Computed values

Li2O (Fm-3m, #225)
functional: r2SCAN
ε∞ (isotropic average): 2.736
experiment: electronic permittivity = 2.68 (infrared reflectivity)

Ta2W2CN3 (P3m1, #156)
functional: PET-OMat-S (machine-learned potential)
enthalpy of formation: -0.65 eV/atom

Nb5MoN6 (P-6m2, #187)
functional: r2SCAN
remark: doubtful: it includes the strain energy of another functional's geometry
enthalpy of formation: -1.15 eV/atom

Al2CS (R3m, #160)
functional: HSE06
remark: doubtful: the step to a band edge, which was taken from another method's bands, may not hold here
theoretical maximum gap around the Fermi energy: 1.744 eV
theoretical energy gap between occupied and unoccupied states: 1.744 eV

ordered AlP0.25As0.75(010) slab (Cm, #8), 9.9 Å film
functional: PBEsol
specific surface energy: 0.76 J m-2

CdSnF6 (R-3, #148), gallium replacing cadmium (GaCd), 1 in 4
functional: PBEsol
remark: doubtful
c lattice constant: 14.64 Å
⟨dNN⟩ (dopant site, 6-fold coordination): 1.946 Å

ordered Hf0.5Zr0.5Se2 (C2/m, #12)
functional: PET-OMAD-S+D3(BJ) (machine-learned potential)
enthalpy of formation: -1.31 eV/atom

Sc2Se2Te (R3m, #160), phosphorus replacing selenium (PSe) (3-fold site), under -1% of biaxial strain in the (0001) plane, 7.14% P
functional: PBE+D3(BJ)
theoretical energy gap between occupied and unoccupied states: 0.000 eV

PbCdSeTe (R3m)
functional: LDA
isotropic shear modulus μ (Hill approximation): 23.54 GPa
E_VRH: 62.54 GPa
C11: 91.14 GPa
C12: 44.02 GPa
C13: 48.74 GPa
C33: 81.74 GPa

GeSiO4 (P-421m), N substituting for O (next to 2 Ge and 1 Si), 12.5% N
functional: PBE+D3(BJ)
net spin magnetization integrated over the cell: 1 μB
largest atomic spin magnetic moment: 0.292 μB

Cs4BiNbBr3Cl9 (Cm, #8)
functional: PBE
V/N: 38.7 Å3/atom

CdHgSTe(11-20) slab (R3m, #160), 8.7 Å film
functional: PBEsol
specific surface energy: 0.19 J m-2

Cu2FeSSe2 (P3m1, #156), neutral iron antisite on the copper site (FeCu) (next to 4 S), 36-atom cell, from the pure elements
functional: PET-OMat-S (machine-learned potential)
E_form: -0.30 eV

rock salt YSb, neutral antimony self-interstitial (Sb_i), 32-atom cell, Y-rich
functional: PET-MAD-S 1.6 (machine-learned potential)
E_form: 7.33 eV

CuPt-ordered InAlP2 (R3m)
functional: PBE
V/N: 23.5 Å3/atom

In2GaP2Sb (P3m1, #156), neutral indium-site vacancy (VIn) (next to 1 P and 3 Sb), 24-atom cell
functional: PBEsol
remark: doubtful
net spin magnetization integrated over the cell: 0.998 μB

MgSi(010) slab (P-1, #2), 5.8 Å film
functional: RPBE
remark: doubtful: it includes the strain energy of another functional's geometry
specific surface energy: 0.71 J m-2

ordered TiGe0.5Si1.5(100) slab (C2, #5), 4.2 Å film
functional: PBE
work function φ: 4.23 eV

LiAg2Cd (Fm-3m), (110) surface, 9.1 Å film
functional: PBE
remark: doubtful
density of states within about 0.2 eV of the Fermi energy: 0.413 states/eV per atom

CdTiH3F3 (Pmmm), O substituting for F (1-fold site), 8.33% O
functional: PBEsol
lattice constant a: 3.642 Å
b-axis lattice constant: 3.812 Å
c lattice constant: 8.602 Å
average distance from the dopant site to its nearest neighbor: 1.677 Å
relative change in volume per atom: -0.864 %

W2MoS4Se2 (Cm, #8)
functional: PET-OMat-S+D3(BJ) (machine-learned potential)
enthalpy of formation: -0.85 eV/atom

InAs
functional: PBEsol
remark: doubtful: the k-mesh, or the interpolation on it, may be too coarse
polycrystalline longitudinal sound velocity: 3.807 km s⁻¹
transverse wave speed cT in a polycrystalline solid: 1.831 km s⁻¹
Debye temperature from elastic constants: 201.2 K
experiment: longitudinal speed of sound = 4.2 km/s, transverse speed of sound = 2.35 km/s, Debye temperature = 262 K (sphalerite, 0 K)

B1 LiCl(110) slab, 3.6 Å film
functional: r2SCAN
specific surface energy: 0.30 J m-2

SnPbS2, (110) film, about 12 Å thick ({100} on the underlying cubic axes), with Cd for the outermost Pb
functional: rev-vdW-DF2
mean nearest-neighbour distance: 2.655 Å
thickness t measured between outermost atomic centres: 9.029 Å
nearest-neighbour separation between a substitutional atom and the host film: 2.567 Å

SrPbHfRuO6 (Pmmm, #47)
functional: PBE
enthalpy of formation: -2.17 eV/atom

CrSiTe3 (R-3, #148), 2D sheet, 2 layers
functional: LDA
ionisation energy: 5.24 eV

Ga2AlAs3 (P3m1), neutral Ga-on-As antisite (next to 1 Al and 3 Ga), 54-atom cell, from the pure elements
functional: PBE
E_form: 2.20 eV

RuIrBr6 (P-31m), neutral Br interstitial, 24-atom cell
functional: r2SCAN+D3(BJ)
maximum displacement of a host atom from its unrelaxed position: 1.998 Å

YScN2 (P4/mmm, #123)
functional: HSE03
theoretical Eg^dir: 0.753 eV

SnGeH, 2D sheet
functional: PBE
ionisation energy: 4.67 eV

CdSiN2 (R3m, #160)
functional: PBEsol
enthalpy of formation: -0.22 eV/atom

TaNbSe2Te2 (Cm, #8)
functional: PBE+D3(BJ)
density of states within about 0.2 eV of the Fermi energy: 0.779 states/eV per atom